Simulation summary

Formula; Symmetry; System; observed; Method; Remark; Result
A15 Ti₃Ir; Pm3̄n, no. 223; -; volume 15.64 Å³/atom (diffraction); LDA; -; atomic volume 14.8 Å³/atom
B1 Ga1 N2; P4̄m2, no. 115; -; -; r2SCAN+D4; -; conduction-band effective mass 0.46 m0
Ta5VN6; P-62m; -; -; SevenNet-l3i5 (machine-learned potential); -; "G_Hill 118.2 GPa; Hill Young's modulus EH 315.5 GPa; stiffness matrix element C11 444.5 GPa; stiffness matrix element C12 303.2 GPa; stiffness matrix element C13 190.1 GPa; stiffness matrix element C33 594.1 GPa"
Ni4 O8 Si1 Ti1; F4̄3m, no. 216; +0.8% [001] uniaxial strain; -; PBEsol; -; total magnetic moment per atom 0.57 μB per atom
VSe2; -; sheet, +1.5% uniaxial strain along a shortest lattice vector; -; PBEsol; -; electron work function 5.09 eV
TiTaSiGe; Pmmm; +2% uniaxial strain along [100]; -; PBE; -; "average DOS within approximately ±0.2 eV of the Fermi level 0.497 states/eV per atom; strain energy Es 2.884 meV per atom; uniaxial stress (tension positive) 2.899 GPa"
ordered CoSi₀.₅Ge₀.₅; P4/mmm, no. 123; +1% [110] uniaxial strain; -; LDA; -; atomic volume 10.9 Å³/atom
Co2Au; P63/mmc; at 6 GPa; -; WC; -; "average DOS within approximately ±0.2 eV of the Fermi level 1.491 states/eV per atom; near-EF spin polarization -78.78 %; largest local spin magnetic moment μ_spin 1.811 Bohr magnetons"
RuMnSe4; Cmmm; -; -; PBE; -; atomic volume 20.7 Å³/atom
As1 Cl1 Ni3 Y2; R3m, no. 160; -; -; MACE-MPA-0 (machine-learned potential); -; bulk elastic modulus 71 GPa
O6 Sb1 Sr2 Ta1; P4/mmm, no. 123; at 8 GPa; -; PET-OMAD-S (machine-learned potential); -; atomic volume 13.3 Å³/atom
SiO2; P6222; -; -; rSCAN; doubtful: it includes the strain energy of another functional's geometry; energy difference ΔE with respect to the Ama2 phase 5.93 meV per atom
Co3 F7 Na1; C2/c, no. 15; -; -; r2SCAN; -; largest local spin magnetic moment μ_spin 2.780 Bohr magnetons
Co2 Ru1 Si6; Immm, no. 71; -; -; PBEsol; -; average DOS within approximately ±0.2 eV of the Fermi level 0.439 states/eV per atom
Cu1 I6 Na2 Sb1; P4/m, no. 83; -; -; PBE; -; "calculated density 4.377 g/cm^3; average nearest-neighbor distance ⟨dNN⟩ 3.020 Å; lattice constant a 8.005 Å; cell parameter along the c axis 5.877 Å; ⟨dNN⟩ (Cu site, 6-fold coordination) 2.884 Å"
Mn1 Ni3 Pt3 Ru1; P4mm, no. 99; (001) in-plane biaxial strain of +1%; -; PBE; -; "lattice constant a 3.874 Å; cell parameter along the c axis 7.257 Å; calculated density 13.98 g/cm^3; average nearest-neighbor distance ⟨dNN⟩ 2.589 Å; shortest center-to-vertex distance in the Ru coordination polyhedron 2.592 Å; largest Ru–ligand distance in the first coordination shell 2.806 Å"
TaMo3C4; Pm-3m; on the lattice of TaTi3C4; -; r2SCAN; -; "average DOS within approximately ±0.2 eV of the Fermi level 0.506 states/eV per atom; G_Hill 190.6 GPa; Hill Young's modulus EH 487.0 GPa; stiffness matrix element C11 726.5 GPa; stiffness matrix element C12 185.2 GPa; stiffness matrix element C44 150.2 GPa"
WSSe; P-6m2; -; -; SevenNet-l3i5 (machine-learned potential); doubtful: it includes the strain energy of another functional's geometry; formation energy -0.67 eV per atom
magnesium tin nitride (MgSnN₂); P6̄m2, no. 187; -; -; PET-OMat-S (machine-learned potential); -; min. optical phonon freq. at Γ (imag. as negative) 203.5 1/cm
zinc-blende aluminium antimonide; -; +1% [111] uniaxial strain, lateral dimensions fixed; unstrained AlSb (sphalerite, F-43m): band gap 1.6 eV (298 K); HSE06; doubtful: the k-points may have missed a band edge, or a crossing of bands; calculated band-gap energy 1.74 eV
arsenous iodide (AsI₃); R3̄, no. 148; -1% [11̄00] uniaxial strain; -; r2SCAN+D3(BJ); -; "strain energy Es 0.312 meV per atom; uniaxial stress (tension positive) -0.245 GPa"
Eu2MnGe2O7; P-421m; -; -; PBE+U; -; formation energy -2.59 eV per atom
GaP; P63mc; at 10 GPa; GaP (F-43m) at ambient pressure: volume 20.24 Å³/atom (diffraction); PBE; -; atomic volume 18.8 Å³/atom
ferruccite (sodium borofluoride); Cmcm, no. 63; -; -; PBE; -; calculated lowest direct bandgap 8.057 eV
Al1 As1 Bi1 P1; R3m, no. 160; -; -; PBE; -; atomic volume 27.8 Å³/atom
Ba2 O6 Sn1 Zr1; Fm3̄m, no. 225; -; -; PBE; -; formation energy -2.81 eV per atom
TaNb3N4; C2; -; -; PBEsol; -; "lattice constant a 4.077 Å; b lattice parameter 10.22 Å; cell parameter along the c axis 4.077 Å; calculated density 10.08 g/cm^3; average nearest-neighbor distance ⟨dNN⟩ 2.202 Å; interaxial angle β in the conventional cell 90.00 deg"
pyrite-type magnesium dioxide; -; (110) in-plane biaxial strain of +1%; -; PBEsol; -; "strain energy Es 1.611 meV per atom; mean biaxial stress (tension positive) 2.720 GPa"
WSe3; P4/ncc; -; -; HSE03; -; calculated band-gap energy 0.57 eV
O6 Pb1 Sn1 Ti2; P4/mmm, no. 123; at 6 GPa; -; SevenNet-l3i5 (machine-learned potential); -; min. optical phonon freq. at Γ (imag. as negative) -162.6 1/cm
monoclinic dicopper tin trisulfide; -; (001) in-plane biaxial strain of +2.4%; unstrained Cu2SnS3 (Cc): volume 20.06 Å³/atom (293 K, diffraction); WC; -; atomic volume 20.4 Å³/atom
IrCo2Ga3; P4/mmm; at 9 GPa; -; r2SCAN; -; atomic volume 11.9 Å³/atom